First-principles data

Ruddlesden–Popper LiLaTiO4, (100)-oriented surface, 9.4 Å film by PBE -> specific surface energy 0.81 J/m²
Bi1 Sb1 Se2 Te1 (P2/m, monoclinic), two-dimensional crystal, 1 layer by PBE+D3(BJ) -> ⟨d_NN⟩ 2.880 Å, thickness t measured between outermost atomic centres 7.286 Å, lattice parameter along the a axis 4.140 Å, unit-cell parameter b 7.186 Å
ordered Ta0.5Nb0.5WMo (Amm2, orthorhombic), (010)-oriented surface, 9.0 Å film by PBEsol -> DOS within ~0.2 eV of E_F 0.724 states/eV per atom
ordered Sr2Mo0.5W0.5CrO6 (I4/mmm, tetragonal) by PET-OMat-S (machine-learned potential) (remark: not the ground state) -> Debye temperature Θ_D from the average sound velocity 535.8 K
ordered Sr0.5Ca0.5 (P4/mmm, tetragonal) by r2SCAN -> lattice parameter along the a axis 4.115 Å, c lattice constant 5.873 Å
MgAgAs-type YAuPb, (110)-oriented surface, 9.5 Å film by PBEsol -> electron work function 3.78 eV
rock-salt HfN, (001)-oriented surface, 4.5 Å film by PBE -> ⟨d_NN⟩ 2.241 Å, slab thickness between the outermost nuclei 2.374 Å, minimum distance between any two atoms 2.241 Å
Cd1 Cl2 (R-3m, rhombohedral), two-dimensional crystal, 1 layer by PBE+D3(BJ) -> calculated bandgap 3.97 eV; vs experimental value: bulk Cd1 Cl2 (R-3m): band gap = 6.4 eV (single crystal, near-normal-incidence reflectance)